DFT results

Compound & Symmetry & Case & Method & Remark & Result & observed \\
\hline
IrEuGe$_{3}$ & I4mm, #107 & - & revPBE+D3 & - & shear modulus (isotropic average) 46.9 GPa; polycrystalline Young's modulus E 122 GPa; isotropic transverse contraction ratio 0.305; second-order elastic constant C$_{11}$ 172 GPa; second-order elastic constant C$_{12}$ 53.4 GPa; second-order elastic constant C$_{13}$ 79.2 GPa & - \\
SnGa$_{4}$S$_{7}$ & Pc, #7 & - & r2SCAN0 & - & calculated E$_{gap}$ 4.21 eV & band gap = 3.1 eV (monoclinic) \\
La2S3 & Pnma & - & PBE+D3 & - & a 7.515 Å; b lattice parameter 4.127 Å; length of lattice vector c 15.695 Å & a = 7.66, b = 4.22, c = 15.95 Å (diffraction, on the paper's own axes) \\
tetragonal Na3SbS4 & P-421c & - & r2SCAN+D3 & the highest of several in any direction & longitudinal-optical (LO) phonon frequency at the Brillouin zone center 406 1/cm & - \\
CdTbCsSe$_{3}$ & Cmcm, #63 & - & vdW-DF3-opt2 & - & volume per atom 30.8 Å³/atom & volume = 31.23 Å³/atom (153 K, diffraction) \\
B2 GaNi & - & - & hybrid DFT (HSE06) & - & ΔE$_{f}$ -0.44 eV per atom & formation enthalpy = -91 kJ/mol (B2) \\
wurtzite BeO & P6$_{3}$mc, #186 & - & HSEsol & - & a 2.673 Å; length of lattice vector c 4.338 Å & a = 2.698, c = 4.38 Å (wurtzite, 298 K) \\
bcc Ba & - & - & vdW-DF-cx & - & longitudinal acoustic velocity (v$_{L}$) 2.12 km s⁻¹; S-wave velocity V$_{S}$ 1.26 km s⁻¹; Debye temperature (Θ$_{D}$) 103 K & longitudinal speed of sound = 2080 m/s (bcc, 293 K), transverse speed of sound = 1160 m/s (W type (bcc)), Debye temperature = 110 K (compiled low-temperature limit) \\
MoNa$_{2}$O$_{4}$ & Fd$\bar{3}$m, #227 & - & BEEF-vdW & - & ΔE$_{f}$ -2.13 eV per atom & formation enthalpy = -368 kcal/mol (298 K) \\
Ru$_{3}$Ba$_{4}$O$_{10}$ & Cmce, #64 & - & LAK & - & a 5.890 Å; b lattice parameter 13.347 Å; length of lattice vector c 13.340 Å & a = 5.774 Å (single crystal, 300 K, single-crystal X-ray diffraction, on the paper's own axes) \\
rock-salt ZrC & Fm$\bar{3}$m, #225 & - & revPBE & - & incompressibility 216 GPa & bulk modulus = 223 GPa (cubic, polycrystal, 293 K) \\
chalcostibite CuSbS$_{2}$ & - & - & PET-OMAD, harmonic, on a structure that the potential relaxed and DFT didn't & without LO-TO splitting & ω$_{max}$(Γ) 341 1/cm & CuSbS2 (orthorhombic chalcostibite, Pnma): highest zone-centre phonon = 332 cm⁻¹ (film, Raman spectroscopy) \\
rhombohedral BiI3 & R-3 & on the r2SCAN+rVV10 structure & HSE06 with spin-orbit coupling & - & calculated direct band gap 1.88 eV & smallest direct gap = 1.96 eV (single crystal, spectroscopic ellipsometry) \\
Ca10Ge16B6O51 & Pba2 & - & DFT (PBEsol) & - & calculated E$_{gap}$ 3.09 eV & - \\
α-Sr$_{3}$P$_{2}$O$_{8}$ & - & - & DFT (PBEsol) & - & a 5.366 Å; length of lattice vector c 19.729 Å & a = 5.39, c = 19.79 Å \\
PdCrO2 & R-3m & - & PBE+D3 & - & spin contribution to the Cr magnetic moment 2.18 Bohr magnetons & ordered moment = 2.2 μB (delafossite, single crystal, for Cr, 2 K, single-crystal neutron diffraction) \\